Computed values

Pt7Sn in Fm-3m, neutral vacancy on the Pt sublattice (next to 12 Pt), in the platinum-rich limit, using a cell of 32 atoms; r2SCAN+SOC (remark: doubtful); formation enthalpy: 1.28 eV
ordered SrAs1.5P1.5 in Cm; GGA-PBEsol; formation enthalpy: -0.61 eV per atom
magnesium orthogermanate in Pbam; MS-PBEl; volume per atom: 9.9 Å³/atom; vs measured: Mg2GeO4 (Fd-3m): volume = 10.01 Å³/atom (diffraction)
YV6Sn6 in P6/mmm; r2SCAN+SOC; near-Fermi-level density of states (DOS, window half-width ≈ 0.4 eV): 0.557 states/eV per atom
Co3NiAg2Al6 in I4mm; HISS; theoretical E_gap: 0.00 eV
Pd2B in Pnnm, (010)-oriented surface, 12.7 Å thin film; HSEsol; workfunction: 4.58 eV
Mg14NbGa in P-6m2, neutral vacancy on the Mg sublattice (next to 12 Mg), 32-atom supercell, elemental reference states; AM05 (remark: doubtful: it includes the strain energy of another functional's geometry); formation enthalpy: 0.76 eV
ZrCr2Al4 in I4/mmm, (101) surface, 7.9 Å film; r²SCAN; near-Fermi-level density of states (DOS, window half-width ≈ 0.2 eV): 0.544 states/eV per atom